Computed values

compound & space group & theory & result & observed \\
\hline
C20H8N2S4 & P2_1, no. 4 & r²SCAN+rVV10 & atomic volume 11.7 Å3/atom & volume 12.16 Å³/atom (298 K, diffraction) \\
La4Ga2N & I4/mmm & r2SCAN & intraband plasma frequency 2.31 eV; Fermi-surface rms average of v_F 3.23 ×10⁵ m/s; ρλ 32.5 ×10⁻¹⁶ Ω m²; minimum plasma frequency 1.72 eV; ω_p,max 3.19 eV; ρλ along the most favorable axis 19.1 ×10⁻¹⁶ Ω m² & - \\
C8H4Br3N & P2_1/c, no. 14 & r²SCAN+rVV10 & energy above the convex hull 298 meV per atom; cohesive energy (E_coh) 4.95 eV per atom; D_calc 2.64 g/cm3 & - \\
Zr3Mn2Al & P4/mmm, no. 123 & r2SCAN & average atomic basin volume of zirconium from Bader analysis 17.9 Å3; average atomic basin volume of manganese from Bader analysis 19.6 Å3; average atomic basin volume of aluminum from Bader analysis 21.2 Å3 & - \\